First-principles data

hybrid DFT (HSE06) gives TlNa5Se4 [I222] an average volume per atom of 28.9 Å3/atom.
r2SCAN+rVV10 gives Zn2RbSbAs [P4/mmm] a magnetic moment per atom of 0.00 μ_B/atom.
DFT (r2SCAN) gives rubidium metaarsenite [Pbcm] a D_calc of 4.01 g/cm³, a formation energy with respect to competing phases of -35 meV per atom and an atomisation energy per atom of 3.97 eV per atom.
DFT (r2SCAN) gives Sc2YB6 [P6/mmm] a magnetic moment per atom of 0.00 μ_B/atom.
DFT (r2SCAN) gives MnPaSi2 [C2/m] a D_calc of 8.39 g/cm³, a formation energy with respect to competing phases of 55 meV per atom and an atomisation energy per atom of 5.22 eV per atom.
r2SCAN+rVV10 gives TaAg2KSe4 [Ama2] an average volume per atom of 29.1 Å3/atom.
DFT (r2SCAN) predicts that TlSiTe2 [C2/m] (NSP calculation) has a theoretical band gap of 0.92 eV.
r2SCAN+rVV10 gives BiYTe3 [P21/m] a D_calc of 6.43 g/cm³, a formation energy with respect to competing phases of 29 meV per atom and an atomisation energy per atom of 3.83 eV per atom. Experimentally, BiYTe3 (Bi2Te2S type, R-3m) has a density of 6.78 g/cm³ (directly measured density).
DFT (PBE) gives KNaO [P4/nmm] an average volume per atom of 17.2 Å3/atom.
r2SCAN+U gives ferrous metasilicate [C2/c] an average volume per atom of 11.2 Å3/atom. Experimentally, FeSiO3 (Pbca) has a volume of 10.94 Å³/atom (297 K, diffraction).
DFT (r2SCAN) predicts that UTiO4 [P2/c] has a heat of formation of -3.49 eV per atom.
DFT (r2SCAN) gives cadmium arsenate [R-3m] a magnetic moment per atom of 0.00 μ_B/atom.
DFT (PBE) predicts that MgGdN2 [R-3m] has a theoretical band gap of 0.00 eV.
DFT (r2SCAN) gives MnBr3 [C2/m] a theoretical min. direct gap of 0.81 eV.
r2SCAN+rVV10 predicts that HfAc2N2Se2 [I4/mmm] has an average volume per atom of 21.2 Å3/atom.
DFT (r2SCAN) gives PaN2 [C2/m] a D_calc of 10.72 g/cm³, a formation energy with respect to competing phases of 92 meV per atom and an atomisation energy per atom of 6.95 eV per atom.
r2SCAN+U gives Mn2Na2Cl7 [C2/m] a heat of formation of -1.62 eV per atom.
DFT (r2SCAN) gives LiTaPd2 [C2/m] (no spin) a heat of formation of -0.34 eV per atom.
hybrid DFT (HSE06) gives ZnCa4O5 [P3m1] an average volume per atom of 13.7 Å3/atom.
r2SCAN linear response, mean field gives zinc-blende manganese(II) oxide (transition: Néel) a Néel temperature in the mean-field approximation (linear response) of 469 K.
DFT (r2SCAN) predicts that SrFe2AsP [I4mm] has a D_calc of 5.37 g/cm³, a formation energy with respect to competing phases of 5 meV per atom, an atomisation energy per atom of 4.19 eV per atom and a N(E_F) of 0.10 per eV per atom.
DFT (r2SCAN) predicts that Re3CeC2 [P6/mmm] has a magnetic moment per atom of 0.00 μ_B/atom.
r2SCAN+rVV10 gives CsTcBr3 [Pm-3m] a magnetic moment per atom of 0.00 μ_B/atom.
DFT (r2SCAN) predicts that NbRuNa2O6 [P21/c] has a heat of formation of -2.06 eV per atom.